{"formula": "ScBiSe3", "sg": "No. 11", "xc": "HSE06 hybrid DFT", "bulk elastic modulus [GPa]": 30}
{"formula": "WIr2Co", "sg": "No. 40", "xc": "r2SCAN meta-GGA", "bulk elastic modulus [GPa]": 354}
{"formula": "NbSnPt2S8", "sg": "P2/m", "xc": "rVV10", "bulk elastic modulus [GPa]": 45}
{"formula": "Hf2Nb2Ge3", "sg": "No. 166", "xc": "MACE-MPA-0 (machine-learned potential)", "bulk elastic modulus [GPa]": 115}
{"formula": "Ba2PtIrSb2", "sg": "P-6m2", "xc": "MACE-MPA-0 (machine-learned potential)", "bulk elastic modulus [GPa]": 57}
{"formula": "Ti6Ge2Ta", "sg": "No. 189", "xc": "r2SCAN meta-GGA", "bulk elastic modulus [GPa]": 126}
{"formula": "K2In2IBr5", "sg": "P1", "xc": "HSE06 hybrid DFT", "bulk elastic modulus [GPa]": 13}
{"formula": "RuPt4NiSi4", "sg": "No. 38", "case": "with the lattice vectors of RuPt4NiGe4", "xc": "PET-OMat-S (machine-learned potential)", "bulk elastic modulus [GPa]": 123}
{"formula": "Fe2Ni9Sn", "sg": "P4/mmm", "xc": "rVV10", "bulk elastic modulus [GPa]": 177}
{"formula": "Nb3TiSi2Sn2", "sg": "No. 156", "xc": "PET-OMAD-S (machine-learned potential)", "bulk elastic modulus [GPa]": 121}
{"formula": "CaInNO", "sg": "No. 29", "xc": "SevenNet-l3i5 (machine-learned potential)", "bulk elastic modulus [GPa]": 88}
{"formula": "Fe6Mn5Ni", "sg": "Immm", "xc": "MACE-MPA-0 (machine-learned potential)", "bulk elastic modulus [GPa]": 119}
{"formula": "Mg2Al", "sg": "Pnma", "xc": "EAM (force field)", "remark": "doubtful: it relaxed to a cell whose proportions differ from the given one's by over 8%", "bulk elastic modulus [GPa]": 38}
{"formula": "GaB3N3As", "sg": "No. 156", "xc": "r2SCAN meta-GGA", "bulk elastic modulus [GPa]": 219}
{"formula": "Au2Ag3", "sg": "Immm", "xc": "EAM (force field)", "bulk elastic modulus [GPa]": 126}
{"formula": "NbWMn2", "sg": "No. 123", "case": "ordered P4/mmm structure with 67% unlike-atom pairs", "xc": "MACE-MPA-0 (machine-learned potential)", "bulk elastic modulus [GPa]": 260}
{"formula": "nickel trifluoride", "sg": "No. 221", "case": "with the lattice vectors of TiF3", "xc": "MACE-MPA-0 (machine-learned potential)", "bulk elastic modulus [GPa]": 45}
{"formula": "NiPdSi2O8", "sg": "No. 44", "xc": "PET-MAD-S 1.6 (machine-learned potential)", "bulk elastic modulus [GPa]": 262}
{"formula": "Sc2Y2GaN5", "sg": "R-3m", "case": "on the lattice of Sc2In2GaN5", "xc": "PBEsol0", "bulk elastic modulus [GPa]": 273}
{"formula": "La2TiZnSb2O2", "sg": "No. 115", "xc": "DFT (PBEsol)", "bulk elastic modulus [GPa]": 75}
{"formula": "Sc2TiIn", "sg": "No. 123", "xc": "HSE06 hybrid DFT", "bulk elastic modulus [GPa]": 78}
{"formula": "LaNiRuSn2", "sg": "No. 129", "xc": "PET-OMat-S (machine-learned potential)", "bulk elastic modulus [GPa]": 98}
{"formula": "Cd3ZnSTeSe2", "sg": "No. 38", "xc": "vdW-DF2", "bulk elastic modulus [GPa]": 37}
{"formula": "Ta6ON5", "sg": "No. 139", "xc": "SevenNet-0 (machine-learned potential)", "bulk elastic modulus [GPa]": 268}
{"formula": "Cu2PbTe3", "sg": "No. 44", "case": "under 2 GPa", "xc": "r2SCAN meta-GGA", "bulk elastic modulus [GPa]": 56}
{"formula": "Ba4Mg3Zn", "sg": "P4/mmm", "xc": "HSE06 hybrid DFT", "bulk elastic modulus [GPa]": 17}
{"formula": "Li2CdSiSe4", "sg": "I-42m", "xc": "DFT (PBEsol)", "bulk elastic modulus [GPa]": 38}
{"formula": "rocksalt zirconium nitride", "xc": "CHGNet 0.3.0 (machine-learned potential)", "bulk elastic modulus [GPa]": 220, "experiment": "bulk modulus = 216 GPa (single crystal, from measured single-crystal elastic constants)"}
{"formula": "MgSn2Bi2", "sg": "No. 166", "xc": "r2SCAN meta-GGA", "bulk elastic modulus [GPa]": 41}
{"formula": "InAl7As7P", "sg": "Cm", "xc": "PET-OMat-S (machine-learned potential)", "bulk elastic modulus [GPa]": 66}
{"formula": "lead(II) oxide", "sg": "No. 225", "case": "with the lattice vectors of BaO", "xc": "DFT (PBEsol)", "bulk elastic modulus [GPa]": 37, "experiment": "unstrained PbO (phase not stated): bulk modulus = 23.1 GPa"}
{"formula": "Ga2Al4AsSb5", "sg": "No. 25", "xc": "r2SCAN meta-GGA", "bulk elastic modulus [GPa]": 58}